When Na3SmBr6 [R-3] is calculated with MACE-MPA-0 (machine-learned potential), the volume per atom is 33.8 Å³/atom.

We ran MS-B86bl on the (010) facet of Ag2HgGeSSe3 [Cm] (12.4 Å thick) (remark: doubtful: it includes the strain energy of another functional's geometry) and found that its surface energy σ is 0.13 J/m².

When WMoSTe3 [Pm] is calculated with DFT-LDA, the density of states N(E) averaged over approximately E_F ± 0.4 eV is 0.341 states/eV per atom.

We ran revPBE0 on BaMgAsH [P4/nmm] and found that its theoretical max. energy gap near E_F is 2.718 eV and its theoretical energy gap between occupied and unoccupied states is 2.718 eV.

When the point defect Se_S (site 2 of 2) in CdHgS2 [Pna21] (1 in every 16 substituted) is calculated with hybrid DFT (HSE06), the theoretical max. energy gap near E_F is 1.246 eV and the theoretical energy gap between occupied and unoccupied states is 1.246 eV.

We ran hybrid DFT (HSE06) on Ga2AlBAs4 [R3m] and found that its theoretical band gap is 0.77 eV.

We ran HISS on the (110) facet of Nb2WCrC2 [P4mm] (11.1 Å thick) (remark: doubtful: it includes the strain energy of another functional's geometry) and found that its surface energy σ is 2.48 J/m².

When a sheet of GaAlS3 [Cmc21] (1 layer) is calculated with HSE06+D3, the mean NN distance is 2.275 angstrom, the vertical distance between the top and bottom atoms is 6.742 angstrom, the a-axis lattice constant is 3.587 angstrom and the cell length b is 5.861 angstrom.

When the point defect Bi_Hf (next to 6 Se) in a sheet of Hf3Zr2S4Se6 (1 in every 6 substituted) is calculated with DFT (PBEsol) (remark: doubtful), the net spin magnetic moment per cell is 0.237 μB and the maximum site-projected spin moment is 0.030 μB.

When the (010) surface of Sr2ZnAl3 [Cm] (7.0 Å film) is calculated with DFT (r2SCAN), the mean NN distance is 2.882 angstrom, the slab thickness between the outermost nuclei is 5.535 angstrom and the minimum interatomic distance is 2.585 angstrom.

We ran PET-OMAD-S (machine-learned potential) on the point defect Zn_Al (q = 0) in LaZnAl [C2/m] (24-atom supercell, referenced to the pure elements) and found that its formation energy is 0.10 eV.

We ran BEEF-vdW on the point defect Mn_Si in FeSi-type ruthenium monosilicide [P213] (1 in every 16 substituted) and found that its net spin magnetic moment per cell is 3 μB and its maximum site-projected spin moment is 3.018 μB.

We ran hybrid DFT (HSE06) on the point defect Vac_V (q = 0) (site 4 of 7) in V13Pd3 [Amm2] (32-atom simulation cell, V-rich chemical potentials) (remark: doubtful: it includes the strain energy of another functional's geometry) and found that its formation energy is 3.13 eV.

When the (100) surface of Rb2PdH4 [I4/mmm] (15.0 Å film) is calculated with AM05 (remark: doubtful: it includes the strain energy of another functional's geometry), the surface energy σ is 0.22 J/m².

When a freestanding sheet of SnSSe [C2/m] (N = 2 layers) is calculated with HSEsol, the theoretical band gap is 1.58 eV. In experiments on SnSSe (alloy, P-3m1), the band gap is 1.59 eV (nanostructure, diffuse reflectance).

We ran TASK on the (100) surface of In2Al3P2As3 [Imm2] (8.1 Å film) and found that its IP is 5.41 eV.

We ran DFT (PBEsol) on Zn8AlGa [C2/m] and found that its ΔH_f is 0.03 eV atom⁻¹.

We ran WC on NaMg2AlS4 [I-42m] (remark: doubtful) and found that its directionally averaged hole effective mass (harmonic mean) is 1.803 m₀.

We ran DFT (r2SCAN) on the point defect Ni_S in β-gallium monosulfide [P63/mmc] (1 in every 16 substituted) (remark: doubtful: it includes the strain energy of another functional's geometry) and found that its substitution energy E_sub is 3.35 eV.

We ran DFT (PBEsol) on 1T-chromium ditelluride and found that its density of states N(E) averaged over approximately E_F ± 0.2 eV is 0.512 states/eV per atom, its avg. Fermi velocity v_F is 5.188 10⁵ m/s, its spin polarisation of the electronic states near the Fermi level is 48.69 % and its maximum site-projected spin moment is 2.665 μB.

We ran DFT (r2SCAN) on TiTaNbMo5 [Immm] and found that its density of states N(E) averaged over approximately E_F ± 0.4 eV is 0.787 states/eV per atom and its excess enthalpy over a mechanical mixture of I4/mmm TiTa2Mo5 and I4/mmm TiNb2Mo5 is 0.163 meV atom⁻¹.

When the point defect Zn_Mg in Ca2MgPt4Al3 [P-4m2] (1 in every 4 substituted) is calculated with DFT (r2SCAN), the density of states N(E) averaged over approximately E_F ± 0.4 eV is 0.413 states/eV per atom.

When Cu2ZnGeTe4 [I-42m] is calculated with hybrid DFT (HSE06), the theoretical energy gap between occupied and unoccupied states is 0.393 eV.

When the point defect Pd_Ga (q = 0) (4-fold site) in SrPdAuGa2 [Cmme] (supercell size: 30 atoms) is calculated with DFT (r2SCAN), the density of states N(E) averaged over approximately E_F ± 0.4 eV is 0.461 states/eV per atom.